DFT results

At the PBE+D3(BJ) level, a neutral vacant oxygen site (VO) (site 3 of 3) in a sheet of H₂Al₂SO₃ (32-atom host supercell) (remark: doubtful) shows an ionization potential of 3.01 eV.
At the rVV10 level, a nanosheet of PbBr₂ in P3m1 (2-layer) shows an ionization potential of 6.99 eV.
At the PBE0@PBE level, the (110) surface plane of NaCl-type RbBr (film 4.8 angstroms in thickness) shows an ionization potential of 7.01 eV.
At the BLYP level, the (010) surface plane of ordered Si₀.₅Ge₀.₅ in Cm (H-passivated thin film, t = 7.9 Å) shows an ionization potential of 4.47 eV.
According to r2SCAN meta-GGA, the (112̄0) surface plane of CdBe₄S₃Se₂ in R3m (film 7.2 angstroms in thickness) has an ionization potential of 6.29 eV.
According to HSE06@PBE, the (110) surface plane of cubic GaP (film 7.7 angstroms in thickness) has an ionization potential of 5.80 eV. When it is measured, the ionisation energy is 5.95 eV ((110) face).
According to rev-vdW-DF2, a nanosheet of WSSe in P3̄m1 (number of layers: 1) (remark: doubtful) has an ionization potential of 5.98 eV.
According to r2SCAN meta-GGA, the (001) surface plane of baddeleyite TiO₂ (film 10.0 angstroms in thickness) has an ionization potential of 8.03 eV. In experiments on TiO2 (P42/mnm), the ionisation energy is 7.36 eV (single crystal, (001) face, photoelectron spectroscopy).
At the PBE+D3 level, the (100) surface plane of CdO in P4₂/mnm (film 9.2 angstroms in thickness) shows an ionization potential of 5.53 eV.
At the DFT (PBEsol) level, the (010) surface plane of brannerite-type CdV₂O₆ in C2/m (film 5.3 angstroms in thickness) shows an ionization potential of 7.02 eV.
At the rSCAN level, a nanosheet of Al₅GaTe₃Se₃ (remark: doubtful) shows an ionization potential of 5.66 eV.
At the DFT (PBEsol) level, the (100) surface plane of HfSnS₄ in P2₁ (film 18.6 angstroms in thickness) shows an ionization potential of 6.46 eV.